When HfSnSi2O8 (space group I-4m2, tetragonal) (-1% biaxial strain in the (001) plane) is calculated with GGA-PBEsol, the lattice constant a is 6.476 Å, the lattice constant c is 6.054 Å, the density is 6.297 g/cm³, the mean distance to the nearest neighbour is 1.707 Å, the shortest distance from Hf to its first shell of neighbours is 2.069 Å and the longest distance from Hf to its first shell of neighbours is 2.252 Å. We ran GGA-PBEsol on Ge2Sn3Si3 (space group R3m) (at 1.5 GPa) and found that its lattice constant a is 4.155 Å, its lattice constant c is 40.68 Å, its density is 4.796 g/cm³, its mean distance to the nearest neighbour is 2.495 Å, its shortest distance from Sn to its first shell of neighbours is 2.558 Å and its longest distance from Sn to its first shell of neighbours is 2.634 Å. When TlPbI3 (space group Pm-3m) is calculated with GGA-PBE, the lattice constant a is 6.337 Å, the density is 5.170 g/cm³, the mean distance to the nearest neighbour is 3.431 Å, the shortest distance from I to its first shell of neighbours is 3.169 Å and the longest distance from I to its first shell of neighbours is 3.169 Å. As measured, TlPbI3 (Cmcm) has a density of 6.6 g/cm³ (measured density). We ran GGA-PBE on MnP-type nickel monosilicide and found that its lattice constant a is 5.186 Å, its lattice constant b is 3.357 Å, its lattice constant c is 5.618 Å, its density is 5.894 g/cm³, its mean distance to the nearest neighbour is 2.287 Å and its shortest distance from Ni to its first shell of neighbours is 2.287 Å. In experiments on it, a = 5.175, b = 3.332, c = 5.609 Å (diffraction, on the paper's own axes) and the density is 5.86 g/cm³ (B31 (MnP type)). We ran GGA-PBE on hexagonal tungsten carbide and found that its lattice constant a is 2.924 Å, its lattice constant c is 2.849 Å, its density is 15.41 g/cm³, its mean distance to the nearest neighbour is 2.209 Å, its shortest distance from C to its first shell of neighbours is 2.209 Å and its longest distance from C to its first shell of neighbours is 2.209 Å. In experiments on WC (P-6m2), a = 2.906, c = 2.837 Å (WC type) and the density is 15.63 g/cm³ (given as specific gravity). We ran GGA-PBEsol on TlInS2-II (space group R-3m) and found that its lattice constant a is 3.845 Å, its lattice constant c is 21.97 Å, its density is 6.791 g/cm³ and its mean distance to the nearest neighbour is 2.769 Å. Experiment gives it a = 3.83, c = 22.23 Å (α-NaFeO2 type, 298 K). When Na5InGe2 (space group P21/m, monoclinic) (+1.6% uniaxial strain along [100]) is calculated with GGA-PBEsol, the lattice constant a is 5.850 Å, the lattice constant b is 9.277 Å, the lattice constant c is 8.249 Å, the density is 2.802 g/cm³, the mean distance to the nearest neighbour is 2.863 Å and the shortest distance from In to its first shell of neighbours is 2.525 Å. When SiGe (space group Pmma, orthorhombic) (-1% biaxial strain in the (100) plane) is calculated with GGA-PBEsol, the lattice constant a is 3.938 Å, the lattice constant b is 3.884 Å, the lattice constant c is 5.476 Å, the density is 3.994 g/cm³, the mean distance to the nearest neighbour is 2.370 Å and the shortest distance from Ge to its first shell of neighbours is 2.381 Å. When In5AlP6 (space group Cm, monoclinic) (-2% uniaxial strain along [001]) is calculated with GGA-PBEsol, the lattice constant a is 18.04 Å, the lattice constant b is 4.111 Å, the lattice constant c is 8.056 Å, the density is 4.488 g/cm³, the mean distance to the nearest neighbour is 2.472 Å and the shortest distance from P to its first shell of neighbours is 2.366 Å. We ran GGA-PBEsol on α-germanium telluride (-1% biaxial strain in the (0001) plane) and found that its lattice constant a is 4.114 Å, its lattice constant c is 10.52 Å, its density is 6.466 g/cm³, its mean distance to the nearest neighbour is 2.817 Å, its shortest distance from Te to its first shell of neighbours is 2.817 Å and its longest distance from Te to its first shell of neighbours is 3.101 Å. In experiments on unstrained GeTe (R3m), a = 4.162, c = 10.672 Å (polycrystal, 295 K, XRD) and the density is 6.14 g/cm³. We ran GGA-PBEsol on PdNi3GeSi3 (space group Pm, monoclinic) (-2.25% biaxial strain in the (100) plane) and found that its lattice constant a is 5.442 Å, its lattice constant b is 3.295 Å, its lattice constant c is 5.629 Å, its density is 7.229 g/cm³, its mean distance to the nearest neighbour is 2.306 Å and its shortest distance from Ge to its first shell of neighbours is 2.290 Å. We ran GGA-PBEsol on PtPd3Ni2Si3 (space group Amm2, orthorhombic) (+1% uniaxial strain along [001]) and found that its lattice constant a is 3.500 Å, its lattice constant b is 10.56 Å, its lattice constant c is 6.335 Å, its density is 10.16 g/cm³, its mean distance to the nearest neighbour is 2.359 Å and its shortest distance from Pt to its first shell of neighbours is 2.378 Å. We ran GGA-PBE on Pt2Si (space group I4/mmm) and found that its lattice constant a is 3.968 Å, its lattice constant c is 6.021 Å, its density is 14.65 g/cm³ and its mean distance to the nearest neighbour is 2.490 Å. When it is measured, a = 3.933, c = 5.91 Å and the density is 16.268 g/cm³ (X-ray). We ran GGA-PBE on HfGeSi4N8 (space group I-4) (-4.5% biaxial strain in the (001) plane) and found that its lattice constant a is 6.463 Å, its lattice constant c is 7.124 Å, its density is 5.307 g/cm³, its mean distance to the nearest neighbour is 1.765 Å, its shortest distance from Hf to its first shell of neighbours is 1.992 Å and its longest distance from Hf to its first shell of neighbours is 1.992 Å. When Mn2TeO4 (space group P21/c, monoclinic) is calculated with PBE+U, the lattice constant a is 7.073 Å, the lattice constant b is 6.687 Å, the lattice constant c is 11.39 Å and the β of the conventional cell is 126.9 °. We ran GGA-PBE on Ge3Sn (space group P-4m2, tetragonal) (-1.2% uniaxial strain along [110]) and found that its lattice constant a is 4.213 Å, its lattice constant c is 6.029 Å, its density is 5.223 g/cm³, its mean distance to the nearest neighbour is 2.562 Å, its shortest distance from Ge to its first shell of neighbours is 2.532 Å and its longest distance from Ge to its first shell of neighbours is 2.651 Å. When Ru5Ir (space group R32) (-3% uniaxial strain along [11-20]) is calculated with r²SCAN, the lattice constant a is 4.699 Å, the lattice constant c is 12.93 Å, the density is 14.35 g/cm³, the mean distance to the nearest neighbour is 2.645 Å, the shortest distance from Ru to its first shell of neighbours is 2.642 Å and the longest distance from Ru to its first shell of neighbours is 2.744 Å. We ran GGA-PBE on Ba2SrO3 (space group P-3m1, trigonal) (at 1 GPa) and found that its lattice constant a is 3.853 Å, its lattice constant c is 9.474 Å, its density is 5.592 g/cm³, its mean distance to the nearest neighbour is 2.710 Å, its shortest distance from O to its first shell of neighbours is 2.655 Å and its longest distance from O to its first shell of neighbours is 2.767 Å. When AuCuSn2 (space group P-6m2, hexagonal) is calculated with GGA-PBEsol, the lattice constant a is 4.231 Å, the lattice constant c is 10.51 Å, the density is 10.15 g/cm³, the mean distance to the nearest neighbour is 2.637 Å, the shortest distance from Au to its first shell of neighbours is 2.615 Å and the longest distance from Au to its first shell of neighbours is 2.841 Å. When Pt2Si3C3Sn2 (space group P3m1, trigonal) (+2.4% biaxial strain in the (11-20) plane) is calculated with rVV10, the lattice constant a is 3.304 Å, the lattice constant c is 17.21 Å, the density is 7.816 g/cm³, the mean distance to the nearest neighbour is 2.124 Å, the shortest distance from Sn to its first shell of neighbours is 2.168 Å and the longest distance from Sn to its first shell of neighbours is 2.332 Å. We ran GGA-PBEsol on Co2Ni2BiAs3 (space group Pmm2, orthorhombic) (at 20 GPa) and found that its lattice constant a is 3.536 Å, its lattice constant b is 4.860 Å, its lattice constant c is 6.208 Å, its density is 10.41 g/cm³, its mean distance to the nearest neighbour is 2.323 Å and its mean distance from the Bi site to its 6 nearest neighbours is 2.490 Å. We ran GGA-PBE on Li6CS (space group P-6m2) and found that its lattice constant a is 3.993 Å, its lattice constant c is 7.219 Å, its density is 1.428 g/cm³, its mean distance to the nearest neighbour is 2.173 Å, its shortest distance from S to its first shell of neighbours is 2.305 Å and its longest distance from S to its first shell of neighbours is 2.770 Å. When InGaN2 (space group R3m, rhombohedral) (-1% uniaxial strain along [0001]) is calculated with GGA-PBEsol, the lattice constant a is 3.359 Å, the lattice constant c is 16.38 Å, the density is 6.616 g/cm³, the mean distance to the nearest neighbour is 1.987 Å, the shortest distance from In to its first shell of neighbours is 2.103 Å and the longest distance from In to its first shell of neighbours is 2.157 Å. When GeSi2C2 (space group R3m, rhombohedral) (-0.8% biaxial strain in the (0001) plane) is calculated with GGA-PBEsol, the lattice constant a is 3.181 Å, the lattice constant c is 41.79 Å, the density is 4.158 g/cm³, the mean distance to the nearest neighbour is 1.954 Å, the shortest distance from Si to its first shell of neighbours is 1.874 Å and the longest distance from Si to its first shell of neighbours is 2.358 Å. We ran r²SCAN on RhCu (space group Cmmm) (at 12 GPa) and found that its lattice constant a is 2.654 Å, its lattice constant b is 4.384 Å, its lattice constant c is 4.262 Å, its density is 11.15 g/cm³, its mean distance to the nearest neighbour is 2.510 Å and its shortest distance from Rh to another atom is 2.510 Å. When Pb2SSe (space group P4/mmm, tetragonal) (+2% uniaxial strain along [001]) is calculated with GGA-PBEsol, the lattice constant a is 4.240 Å, the lattice constant c is 6.122 Å, the density is 7.928 g/cm³, the mean distance to the nearest neighbour is 2.998 Å, the shortest distance from S to its first shell of neighbours is 2.998 Å and the longest distance from S to its first shell of neighbours is 3.061 Å. We ran GGA-PBEsol on δ′-Ti2N (space group I41/amd) (+1% biaxial strain in the (001) plane) and found that its lattice constant a is 4.149 Å, its lattice constant c is 8.724 Å, its density is 4.854 g/cm³, its mean distance to the nearest neighbour is 2.024 Å, its shortest distance from Ti to its first shell of neighbours is 2.024 Å and its longest distance from Ti to its first shell of neighbours is 2.080 Å. Experiment gives unstrained Ti2N (P42/mnm) a density of 4.91 g/cm³ (X-ray density). Experiment gives unstrained Ti2N (α, tetragonal, I41/amd) a = 4.14, c = 8.805 Å. When YSc6N7 (space group R-3m) (-1.5% biaxial strain in the (0001) plane) is calculated with GGA-PBEsol, the lattice constant a is 3.155 Å, the lattice constant c is 55.31 Å, the density is 4.773 g/cm³, the mean distance to the nearest neighbour is 2.240 Å, the shortest distance from Y to its first shell of neighbours is 2.337 Å and the longest distance from Y to its first shell of neighbours is 2.337 Å. When Cr3Fe2PdO8 (space group C2/m) is calculated with PBE+U, the lattice constant a is 10.39 Å, the lattice constant b is 6.154 Å, the lattice constant c is 6.221 Å and the β of the conventional cell is 126.6 °. When In4AlN5 (space group C2/m, monoclinic) (-1% biaxial strain in the (001) plane) is calculated with GGA-PBEsol, the lattice constant a is 10.57 Å, the lattice constant b is 3.173 Å, the lattice constant c is 7.911 Å, the density is 7.952 g/cm³, the mean distance to the nearest neighbour is 2.200 Å and the shortest distance from Al to its first shell of neighbours is 2.134 Å. We ran GGA-PBEsol on CdSeO3 (cadmium selenite) (space group Pnma, orthorhombic) (+2.4% biaxial strain in the (010) plane) and found that its lattice constant a is 6.419 Å, its lattice constant b is 7.835 Å, its lattice constant c is 5.441 Å, its density is 5.811 g/cm³, its mean distance to the nearest neighbour is 1.848 Å and its shortest distance from Se to its first shell of neighbours is 1.734 Å. Experiment gives CdSeO3 (Pnma) a = 6.277, b = 8.085, c = 5.294 Å (298 K, diffraction, on the paper's own axes). We ran GGA-PBE on K4Cd2CS2 (space group P4/mmm) (at 0.5 GPa) and found that its lattice constant a is 4.969 Å, its lattice constant c is 9.976 Å, its density is 3.083 g/cm³, its mean distance to the nearest neighbour is 2.880 Å, its shortest distance from S to its first shell of neighbours is 3.074 Å and its longest distance from S to its first shell of neighbours is 3.085 Å.